Computed values

[HSE06@PBE] stishovite (SiO2) (P42/mnm), at 8 GPa: calculated Eg^dir = 7.894 eV [experiment: SiO2 (P42/mnm) at ambient pressure: optical gap 8.75 eV (single crystal, 290 K, optical absorption threshold)]
[HSE06@PBE] AsB6N5 (#8), pressure: 12 GPa: calculated Eg^dir = 2.162 eV
[PBEsol0] Mg2S3SeZn2 (#156): calculated Eg^dir = 3.599 eV
[GGA-PBEsol] Hf2O8TiZr (#10): calculated Eg^dir = 2.385 eV
[HSEsol] HfSe8Zr3 (#164), +1.5% biaxial (0001) strain at constant perpendicular cell length: calculated Eg^dir = 0.844 eV
[r2SCAN meta-GGA] matlockite-type SrFBr (P4/nmm): calculated Eg^dir = 5.865 eV
[PBE0@PBE] LiAgCl2 (R-3m), -2% uniaxial strain along [0001]: calculated Eg^dir = 5.300 eV
[HSE06@PBE] GeO8SiZr2 (#82): calculated Eg^dir = 6.364 eV
[LAK] CdO10Sn4Zn (#38): calculated Eg^dir = 1.687 eV
[HSE06 hybrid DFT] aluminum nitride (AlN) (#187), starting from the P-6m2 structure: calculated Eg^dir = 3.120 eV [experiment: AlN (F-43m): smallest direct gap 5.93 eV (film, spectroscopic ellipsometry)]
[HSE06@PBE] BaO6SnSrZr (#216), under biaxial strain of +1.6% in the (001) plane: calculated Eg^dir = 5.891 eV
[GGA-PBEsol] ScCu2InO4 (P-3m1): calculated Eg^dir = 1.002 eV
[DFT-LDA] rock-salt calcium selenide: calculated Eg^dir = 2.748 eV [experiment: smallest direct gap 4.9 eV (NaCl structure, 2 K, at X)]
[GLLB-SC] HfO4Ti (#65), under biaxial strain of +1.6% in the (001) plane: calculated Eg^dir = 4.289 eV
[PBE+D3(BJ)] bulk Janus 3R-MoSSe: calculated Eg^dir = 1.668 eV
[r2SCAN meta-GGA] GaO3Sc (#161): calculated Eg^dir = 4.298 eV